Computed values

| Formula | Space group | System | Method | Remark | Result | experiment |
|---|---|---|---|---|---|---|
| CsPt2Cd3 | No. 191 | - | DFT-r2SCAN | with spin-orbit coupling | energy above competing phases 75 meV/atom | - |
| silver bismuth diselenide | No. 62 | - | r2SCAN+rVV10 | - | density 7.49 g/cm³; energy above competing phases 44 meV/atom; cohesive energy 3.07 eV/atom | AgBiSe2 (room-temperature phase, hexagonal, P-3m1): density = 7.94 g/cm³ (298 K, X-ray) |
| Sb3TeSe3 | No. 217 | - | r2SCAN+rVV10 | - | density 5.93 g/cm³; energy above competing phases 90 meV/atom; cohesive energy 2.86 eV/atom; states at Fermi level 0.31 per eV per atom | - |
| CoSn3 | No. 65 | - | DFT-r2SCAN | - | shear modulus 17 GPa; Young's modulus 47 GPa | CoSn3 (phase not stated): Young's modulus = 98 GPa |
| neodymium orthotantalate | No. 15 | - | DFT-HSE06 | 4f levels left out | calculated band gap 5.68 eV | - |
| NaNb4C3S2 | No. 164 | - | DFT-r2SCAN | - | volume 13.5 Å³/atom | - |
| NaCl-type magnesium selenide | - | - | r2SCAN+U, scaled to measurement | - | energy of Mn²⁺'s emission from r2SCAN+U 1.90 eV | - |
| Zr33Pd2Au10C30(0001) surface | No. 143 | slab: large | RPBE | - | adsorption energy of H by RPBE 0.08 eV; adsorption energy of OH by RPBE 1.17 eV; adsorption energy of H less that of OH by RPBE -1.09 eV | - |
| KSr2VO5 | I4/mcm | - | DFT-r2SCAN | - | density 4.12 g/cm³; energy above competing phases 93 meV/atom; cohesive energy 5.40 eV/atom | - |
| Mg16Si7PoO32 | No. 215 | - | r2SCAN0 | - | density 4.05 g/cm³; energy above competing phases 66 meV/atom | - |
| pyrochlore dysprosium dititanate | - | - | DFT-r2SCAN | - | volume 11.7 Å³/atom | - |
| chalcopyrite BeGeP2 | - | - | r2SCANh | - | formation energy -0.35 eV/atom | - |
| Mg2CdTeSe2 | No. 36 | - | r2SCAN+rVV10 | - | formation energy -1.10 eV/atom | - |
| ST12 germanium | - | - | DFT-HSE06 | - | volume 20.8 Å³/atom | volume = 20.45 Å³/atom (diffraction) |
| Rb3CrSe4 | No. 62 | - | r2SCAN+rVV10 | - | volume 32.5 Å³/atom | - |
| Mg2CoGa | No. 194 | - | r2SCAN+rVV10 | - | volume 16.5 Å³/atom | - |
| Mg3Sc4O6N2 | No. 139 | - | DFT-r2SCAN | - | shear modulus 132 GPa; Young's modulus 318 GPa | - |
| Ba2ScSbO6 | Fm-3m | - | DFT-r2SCAN | - | magnetic moment 0.00 μB/atom | - |
| Y3Pd12Bi | No. 123 | - | DFT-r2SCAN | - | formation energy -0.72 eV/atom | - |
| FeCu2Al7 | P4/mnc | - | DFT-r2SCAN | - | shear modulus 80 GPa; Young's modulus 197 GPa | - |
| Cu2GaAlO4 | No. 166 | - | DD-r2SCANH with spin-orbit coupling | - | calculated band gap 3.32 eV | CuAl0.5Ga0.5O2 (alloy, R-3m): band gap = 2.84 eV (optical absorption) |
| Sc2Zr5GeSe14 | P-1 | - | Slack's formula on r2SCAN's elastic constants | - | lattice thermal conductivity at 300 K by Slack's formula 1.9 W/(m K) | - |
| Ni2Ge | Pnma | - | DFT-r2SCAN | - | density 9.10 g/cm³; cohesive energy 4.65 eV/atom; states at Fermi level 0.506 per eV per atom | - |
| Th3PuTiN5 | Imm2 | - | DFT-r2SCAN | - | formation energy -1.69 eV/atom | - |
| titanium(II) oxide(310) surface | No. 221 | - | DFT-r2SCAN | - | work function 3.07 eV | TiO (phase not stated): work function = 4.7 eV (photoemission spectroscopy) |
| HfAl2P2Se2 | No. 164 | - | DFT-HSE06 | - | calculated band gap 0.00 eV | - |
| LaTeBr | No. 62 | - | DD-r2SCANH with spin-orbit coupling | - | calculated band gap 3.37 eV | - |
| LiGeNbO5 | No. 62 | - | DFT-HSE06 | - | calculated band gap 5.26 eV | - |
| VCrC2 | No. 166 | - | DFT-r2SCAN | - | magnetic moment 0.00 μB/atom | - |
| Tl2Zr4Te5(0001) surface | No. 156 | - | r2SCAN+rVV10 | - | surface energy 0.37 J/m2 | - |
| Mg6Cu16Si7 | No. 225 | slab: large | DFT-r2SCAN | - | adsorption energy of Cl by r2SCAN -1.93 eV; adsorption energy of OH by r2SCAN -1.48 eV; adsorption energy of Cl less that of OH by r2SCAN -0.45 eV | - |
| Y2HfO5 | P-1 | - | DFT-r2SCAN | - | density 6.72 g/cm³; energy above competing phases 47 meV/atom; cohesive energy 7.43 eV/atom | - |